First-principles data

Task: estimate the r²SCAN result for ZrCuGa (P63/mmc).
Answer: atomic volume 16.5 Å³ per atom

Q: What does r²SCAN+rVV10 give for MgAl2GeAs4 (I-4)?
A: The atomic volume is 23.5 Å³ per atom.

Task: estimate the r²SCAN result for antiperovskite Y3TlC (Pm-3m).
Answer: atomic volume 23.7 Å³ per atom

Task: estimate the r²SCAN+rVV10 result for RaSrAs2 (P-6m2).
Answer: atomic volume 35.0 Å³ per atom

Task: estimate the r²SCAN result for SrSn5 (Immm).
Answer: atomic volume 29.6 Å³ per atom

Task: estimate the r²SCAN+U result for Mn2FeSbO6 (R-3).
Answer: atomic volume 11.2 Å³ per atom

Q: What does r²SCAN+rVV10 give for YZr2As3 (P-3m1)?
A: The atomic volume is 21.4 Å³ per atom.

Task: estimate the GGA-PBEsol result for AuO2 (P4_2/mnm).
Answer: atomic volume 11.7 Å³ per atom

Q: What does r²SCAN+rVV10 give for Tl3SeI (R-3)?
A: The atomic volume is 35.1 Å³ per atom.

Q: What does r²SCAN+rVV10 give for K2Be2O3 (R-3m)?
A: The atomic volume is 13.9 Å³ per atom.

Task: estimate the r²SCAN+rVV10 result for Re3SnSbAs5 (Cmce).
Answer: atomic volume 17.9 Å³ per atom

Q: What does GGA-PBEsol give for CeRh6Si4 (P-6m2)?
A: The atomic volume is 14.3 Å³ per atom.

Task: estimate the r²SCAN+rVV10 result for KCuHfSe3 (Cmcm).
Answer: atomic volume 23.4 Å³ per atom

Q: What does r²SCAN+rVV10 give for LiAlAs2O7 (C2)?
A: The atomic volume is 10.7 Å³ per atom.

Q: What does r²SCAN give for La3Pt (Pnma)?
A: The atomic volume is 32.2 Å³ per atom.

Task: estimate the r²SCAN result for La5NS4 (R-3m).
Answer: atomic volume 24.0 Å³ per atom

Q: What does r²SCAN give for K2ZrWO6 (Fm-3m)?
A: The atomic volume is 13.1 Å³ per atom.

Q: What does r²SCAN+rVV10 give for Cd(NO3)Cl (Pna2_1)?
A: The atomic volume is 15.8 Å³ per atom.

Q: What does r²SCAN+rVV10 give for PbO (C2/c)?
A: The atomic volume is 19.0 Å³ per atom.
Measurements on PbO (P4/nmm) find a volume of 19.84 Å³/atom (diffraction).

Task: estimate the r²SCAN+rVV10 result for ThGaAl (P-6m2).
Answer: atomic volume 22.5 Å³ per atom

Task: estimate the r²SCAN result for Na3B7O12 (P-1).
Answer: atomic volume 10.6 Å³ per atom
Measurements on it find a volume of 10.55 Å³/atom (diffraction).

Q: What does r²SCAN+rVV10 give for CaGa2Br5Cl (P1)?
A: The atomic volume is 31.4 Å³ per atom.

Task: estimate the r²SCAN+rVV10 result for Li2ThI6 (P-31m).
Answer: atomic volume 36.5 Å³ per atom

Q: What does DFT-LDA give for BaMgSn (P4/nmm)?
A: The atomic volume is 30.8 Å³ per atom.